NbC (space group P6_3/mmc, hexagonal)
functional: SevenNet-0 (machine-learned potential)
volume: 11.4 Å³/atom
expt.: NbC (Fm-3m): volume 11.16 Å³/atom (diffraction)

(100)-oriented Ge2Si surface (space group C2/m, monoclinic), H-terminated 18.0 Å slab
functional: HSE06@PBE
computed band gap: 1.29 eV

(010)-oriented GaTaO4 surface (space group Pmc2_1, orthorhombic), 10.0 Å thick film
functional: PBE
mean distance to the nearest neighbour: 1.954 Å
distance between the film's outermost nuclei: 9.216 Å
shortest distance between two atoms: 1.930 Å

Si3C (space group P-4m2), neutral Si vacancy (next to 4 Si), 32-atom cell, C-rich
functional: r2SCAN
formation energy: -0.34 eV